DFT results

## Pt, at 10 GPa
PET-OMAD-S (machine-learned potential) results
longitudinal speed of sound in a polycrystal: 4.164 km/s
transverse speed of sound in a polycrystal: 1.546 km/s
elastic Debye temperature: 214.3 K
experiment: Pt (Fm-3m) at ambient pressure: longitudinal speed of sound = 4.08 km/s (polycrystal), transverse speed of sound = 1730 m/s (293 K), Debye temperature = 230 K (moderate-temperature value)